| formula | space group | case | theory | remark | ΔH_f [eV per atom] | observed |
|---|---|---|---|---|---|---|
| M'-type O4TaY | - | - | PBE | - | -3.29 | formation enthalpy -2067 kJ/mol (M' monoclinic, powder, 298 K, oxide melt solution calorimetry with literature oxide enthalpies) |
| HfN7Ta2Zr4 | No. 12 | - | PBE | - | -1.52 | - |
| GaInP2 | No. 156 | - | PBEsol+D3 | doubtful: it includes the strain energy of another functional's geometry | -0.27 | - |
| SeSn2Te3 | No. 8 | - | RPBE+D3+SOC | doubtful: it includes the strain energy of another functional's geometry | -0.18 | - |
| Y2TaNbO8 | P2 | - | PBEsol | doubtful: it includes the strain energy of another functional's geometry | -3.33 | - |
| Ti2IrNiGe2 | Pmn21 | - | r2SCAN | - | -0.73 | - |
| KO3Pd2 | No. 166 | - | PBEsol | doubtful: it includes the strain energy of another functional's geometry | -0.82 | - |
| Sb2S3 | - | sheet | LDA | - | -0.30 | - |
| Mg2HgZn2Te5 | R3m | - | PBEsol+D3(BJ) | - | -0.35 | - |
| InN2Sc | No. 166 | - | PBE | - | -0.77 | - |
| LiNO3 | No. 167 | - | rSCAN | doubtful: it includes the strain energy of another functional's geometry | -1.03 | formation enthalpy -483.1 kJ/mol (298 K) |
| Na2SeO4 | Fddd | - | PBEsol | - | -1.41 | formation enthalpy -1.599 eV/atom (orthorhombic, 298 K) |
| MgTe2Zn | No. 31 | - | PBE | - | -0.66 | - |
| orthorhombic Co2Si | - | - | MACE-MPA-0 (machine-learned potential) | - | -0.46 | formation enthalpy -115.9 kJ/mol (298 K) |
| Al2BIn2P5 | No. 8 | - | SevenNet-0 (machine-learned potential) | - | -0.28 | - |
| MoTe8W3 | No. 6 | - | PBE+D3(BJ) | - | -0.12 | - |
| GdSb2Y | No. 166 | - | r²SCAN+D3(BJ) | doubtful: it includes the strain energy of another functional's geometry | -1.39 | - |
| HfPtSSe3 | No. 6 | two-dimensional (2D) nanosheet, 1 layer | MACE-MPA-0+D3(BJ) (machine-learned potential) | - | -0.70 | - |
| SSeW | No. 164 | - | r²SCAN+rVV10 | doubtful: it includes the strain energy of another functional's geometry | -0.77 | - |
| GeO6Ti2 | No. 5 | - | LAK | doubtful: it includes the strain energy of another functional's geometry | -2.79 | - |
| AgF6Si | No. 2 | two-dimensional (2D) nanosheet, 1 layer | PET-MAD-S 1.6 (machine-learned potential) | doubtful: it includes the strain energy of another functional's geometry | -2.51 | - |
| Hf2Se3S | P-3m1 | - | LDA | doubtful: it includes the strain energy of another functional's geometry | -1.47 | - |
| Al4BGaN8Sc2 | No. 119 | - | PET-OMat-S (machine-learned potential) | - | -1.10 | - |
| Al2InO6Sc | No. 44 | - | SevenNet-l3i5 (machine-learned potential) | - | -2.69 | - |
| orthorhombic LaO4Ta | - | - | PBE | doubtful: it includes the strain energy of another functional's geometry | -3.29 | - |
| MoS4Ta | No. 59 | - | PET-MAD-S 1.6 (machine-learned potential) | doubtful: it includes the strain energy of another functional's geometry | -1.11 | - |
| perovskite O3TiY | No. 62 | - | r²SCAN+rVV10 | doubtful: it includes the strain energy of another functional's geometry | -3.60 | - |
| Hf2Ge3SiN8 | Pm | - | AM05 | - | -0.74 | - |
| In4Sb3As | P-43m | - | PBE+D3(BJ) | - | -0.05 | - |
| Br3CsI3RbS | No. 160 | - | PET-MAD-S 1.6 (machine-learned potential) | - | -0.96 | - |
| Ge3PbSi2 | No. 156 | - | PBEsol | doubtful: it includes the strain energy of another functional's geometry | 0.20 | - |
| AuNi2 | No. 12 | - | PBE | - | 0.15 | - |